DFT results

| compound | symmetry | system | experiment | theory | remark | result |
|---|---|---|---|---|---|---|
| Cs2ZnPo2 | C2/c | Cd substituting for Zn, 1 in 6 | - | optB86b-vdW | - | calculated largest energy gap near the Fermi level 1.394 eV; calculated HOMO-LUMO gap 1.394 eV |
| germanium(IV) oxide (GeO$_{2}$) | Ima2, #46 | substitutional B on the Ge site, 1/12 substitution | undoped GeO2 (amorphous): optical gap = 5.6 eV (absorption edge, fused glass) | HSE06 | - | calculated largest energy gap near the Fermi level 2.770 eV; calculated HOMO-LUMO gap 2.770 eV; net spin magnetisation per cell 1 μ_B; highest spin magnetic moment among all atomic sites 0.435 μ_B |
| Rb$_{3}$OI | P6$_{3}$/mmc, #194 | - | - | DD-RSH-CAM | - | calculated largest energy gap near the Fermi level 3.808 eV; calculated HOMO-LUMO gap 3.808 eV |
| delafossite YCuO$_{2}$ | R-3m, #166 | - | YCuO2 (phase not stated): optical gap = 3.5 eV | HSE06 | - | calculated largest energy gap near the Fermi level 3.931 eV; calculated HOMO-LUMO gap 3.931 eV |
| Pt2SSe | P-4m2 | neutral Se vacancy, 32-atom cell | - | r2SCAN | - | calculated largest energy gap near the Fermi level 0.583 eV; calculated HOMO-LUMO gap 0.583 eV |
| monoclinic Cu2SiS3 | Cc | - | band gap = 2.56 eV (powder) | HSE06 | - | calculated largest energy gap near the Fermi level 2.517 eV; calculated HOMO-LUMO gap 2.517 eV |
| MgRhF6 | R-3 | - | - | r2SCAN+D3(BJ) | - | calculated largest energy gap near the Fermi level 2.064 eV; calculated HOMO-LUMO gap 0.340 eV |
| Sc2V2O7 | C2/m | - | - | PBEsol | - | calculated largest energy gap near the Fermi level 2.611 eV; calculated HOMO-LUMO gap 0.182 eV |
| zinc metagermanate (ZnGeO$_{3}$) | Pnma, #62 | substitutional Ga on the Zn site, 1/8 substitution | - | vdW-DF | - | calculated largest energy gap near the Fermi level 1.945 eV; calculated HOMO-LUMO gap 0.000 eV |
| Cd$_{8}$SeTe$_{7}$ | Fmm2, #42 | neutral Li in an interstitial position, 32-atom supercell | - | HSE06 | - | calculated largest energy gap near the Fermi level 1.392 eV; calculated HOMO-LUMO gap 0.000 eV |
| K$_{2}$CuIrH$_{6}$ | P-3m1, #164 | neutral Ir vacancy, 60-atom supercell | - | DD-PBE0 | - | calculated largest energy gap near the Fermi level 2.071 eV; net spin magnetisation per cell 1 μ_B; highest spin magnetic moment among all atomic sites 0.168 μ_B |
| LaBi$_{2}$O$_{4}$I | P4/mmm, #123 | - | - | PBEsol | - | calculated largest energy gap near the Fermi level 1.255 eV; calculated HOMO-LUMO gap 1.255 eV |
| CaPb$_{2}$SnTe$_{4}$ | P2/m, #10 | - | - | evGW0@PBEsol | - | calculated largest energy gap near the Fermi level 0.760 eV; calculated HOMO-LUMO gap 0.760 eV |
| brownmillerite C2A | - | - | - | HSE03 | - | calculated largest energy gap near the Fermi level 5.092 eV; calculated HOMO-LUMO gap 5.092 eV |
| MgCN2 | R-3m | Se substituting for Mg, 25% Se | - | HSE06 | - | calculated largest energy gap near the Fermi level 2.352 eV; calculated HOMO-LUMO gap 2.352 eV |
| tetragonal zircon bismuth vanadium tetraoxide | - | substitutional Hf on the Bi site, 1/6 substitution | - | HSE06 | - | calculated largest energy gap near the Fermi level 2.634 eV; calculated HOMO-LUMO gap 0.452 eV; net spin magnetisation per cell 1 μ_B; highest spin magnetic moment among all atomic sites 0.423 μ_B |
| WMo$_{3}$S$_{7}$Te | Pm, #6 | substitutional Nb on the Mo site (site 2 of 3), 1/12 substitution | - | rVV10 | - | calculated largest energy gap near the Fermi level 0.271 eV; calculated HOMO-LUMO gap 0.000 eV |
| NaScBi2O6 | R3 | neutral O interstitial, 30-atom cell | - | MVS | - | calculated largest energy gap near the Fermi level 1.556 eV; calculated HOMO-LUMO gap 1.556 eV |
| ditantalum pentoxide (Ta$_{2}$O$_{5}$) | Cmmm, #65 | neutral O vacancy (site 2 of 3), 28-atom supercell | undoped Ta2O5 (Amm2): band gap = 4.0 eV (powder, diffuse reflectance) | HSE06@PBE | - | calculated largest energy gap near the Fermi level 2.539 eV; calculated HOMO-LUMO gap 1.512 eV |
| Pb6S2Se3Te | P-1 | neutral Se vacancy (site 2 of 2), 36-atom cell | - | HSE12 | - | calculated largest energy gap near the Fermi level 0.753 eV; calculated HOMO-LUMO gap 0.753 eV |
| SnGe$_{3}$Si$_{2}$N$_{8}$ | C2/m, #12 | - | - | B1WC | - | calculated largest energy gap near the Fermi level 2.995 eV; calculated HOMO-LUMO gap 2.995 eV |
| iron(III) oxide bromide (FeOBr) | P2/c, #13 | neutral O vacancy, 24-atom supercell | - | HSE06 | doubtful | calculated largest energy gap near the Fermi level 1.098 eV |
| MgLa2GeO6 | R-3 | Hf substituting for Mg, 1 in 4 | - | r2SCAN+D3(BJ)-ATM | doubtful: the moment doesn't fit the electron count, so bands are partly filled on this k-mesh | calculated largest energy gap near the Fermi level 4.023 eV; calculated HOMO-LUMO gap 0.000 eV |
| Bi$_{4}$V$_{2}$O$_{11}$ | P-1, #2 | substitutional Sb on the Bi site (site 1 of 2), 1/8 substitution | - | HSE06 | - | calculated largest energy gap near the Fermi level 3.175 eV; calculated HOMO-LUMO gap 3.175 eV |